When PbTiO4 (space group P-421m) is calculated with G0W0 from r2SCAN, the theoretical E_g^G₀W₀ is 2.22 eV. We ran G0W0 from r2SCAN on MgSnI4 (space group P2/c) and found that its theoretical E_g^G₀W₀ is 3.59 eV. When PbInF7 (space group P21) is calculated with G0W0 from r2SCAN, the theoretical E_g^G₀W₀ is 5.60 eV. When PbZr3Si4O16 (space group P-4m2) is calculated with G0W0 from r2SCAN, the theoretical E_g^G₀W₀ is 4.03 eV. When PbBiSbO6 (space group P312) is calculated with G0W0 from r2SCAN, the theoretical E_g^G₀W₀ is 2.84 eV. We ran G0W0 from r2SCAN on TlZnGaS4 (space group I-4) and found that its theoretical E_g^G₀W₀ is 2.31 eV. We ran G0W0 from r2SCAN on ZnSbO2Br (space group P4mm) and found that its theoretical E_g^G₀W₀ is 3.49 eV. We ran G0W0 from r2SCAN on InCrO4Cl (space group P4/n) and found that its theoretical E_g^G₀W₀ is 4.59 eV. When PbSiO4 (space group I41/amd) is calculated with G0W0 from r2SCAN, the theoretical E_g^G₀W₀ is 2.27 eV. When Zn3WCl12 (space group P-31m) is calculated with G0W0 from r2SCAN, the theoretical E_g^G₀W₀ is 3.47 eV. When Bi5SbO8(PO4)2 (space group P2) is calculated with G0W0 from r2SCAN, the theoretical E_g^G₀W₀ is 2.66 eV. When Pb3Mg4TiO12 (space group R3) is calculated with G0W0 from r2SCAN, the theoretical E_g^G₀W₀ is 3.24 eV. When YOF (R-3m) is measured, the band gap is 7.2 eV (powder). When YOF (space group P-3m1) is calculated with G0W0 from r2SCAN, the theoretical E_g^G₀W₀ is 7.40 eV. When TlInO2Br2 (space group P2/c) is calculated with G0W0 from r2SCAN, the theoretical E_g^G₀W₀ is 2.63 eV. We ran G0W0 from r2SCAN on Li2Er8H8S9 (space group R-3m) (remark: 4f levels left out) and found that its theoretical E_g^G₀W₀ is 3.05 eV. We ran G0W0 from r2SCAN on SrOsO5 (space group P21/c) and found that its theoretical E_g^G₀W₀ is 3.28 eV. Experiment gives WO3 (phase not stated) a band gap of 2.6 eV (direct). When WO3 (space group P21/c) is calculated with G0W0 from r2SCAN, the theoretical E_g^G₀W₀ is 3.39 eV. We ran G0W0 from r2SCAN on BaHg2CdS4 (space group I222) and found that its theoretical E_g^G₀W₀ is 2.65 eV. We ran G0W0 from r2SCAN on GaAlSeS2 (space group P-3m1) and found that its theoretical E_g^G₀W₀ is 3.09 eV. In the lab, ZnGa2Se4 (I-4) shows a band gap of 2.2 eV (defect chalcopyrite, 298 K, approximate). We ran G0W0 from r2SCAN on defect chalcopyrite ZnGa2Se4 (atoms: as cut) and found that its theoretical E_g^G₀W₀ is 2.95 eV. We ran G0W0 from r2SCAN on cristobalite-type BAsO4 and found that its theoretical E_g^G₀W₀ is 8.30 eV. We ran G0W0 from r2SCAN on Mg3Ga2S6 (space group R3) and found that its theoretical E_g^G₀W₀ is 4.00 eV. We ran G0W0 from r2SCAN on PbHf3Si4O16 (space group P-4m2) and found that its theoretical E_g^G₀W₀ is 4.23 eV. When tetragonal PbTiO3 (space group P4mm) is calculated with G0W0 from r2SCAN, the theoretical E_g^G₀W₀ is 3.33 eV. We ran G0W0 from r2SCAN on BaHg2ZnS4 (space group I222) and found that its theoretical E_g^G₀W₀ is 2.35 eV. When CdSb2O4 (space group C2/m) is calculated with G0W0 from r2SCAN, the theoretical E_g^G₀W₀ is 4.04 eV. We ran G0W0 from r2SCAN on leiteite (ZnAs2O4) and found that its theoretical E_g^G₀W₀ is 5.81 eV. When FrSbO3 (space group R-3) is calculated with G0W0 from r2SCAN, the theoretical E_g^G₀W₀ is 4.77 eV. We ran G0W0 from r2SCAN on PbBiReO7 (space group P-3) and found that its theoretical E_g^G₀W₀ is 3.59 eV. When GeSi9C10 (space group Cm) is calculated with G0W0 from r2SCAN, the theoretical E_g^G₀W₀ is 3.44 eV. In the lab, LiGaO2 (Pna21) shows a band gap of 5.6 eV (orthorhombic). We ran G0W0 from r2SCAN on LiGaO2 (space group Pna21) and found that its theoretical E_g^G₀W₀ is 6.23 eV. When NbMoO5Cl (space group P21/m) is calculated with G0W0 from r2SCAN, the theoretical E_g^G₀W₀ is 3.64 eV.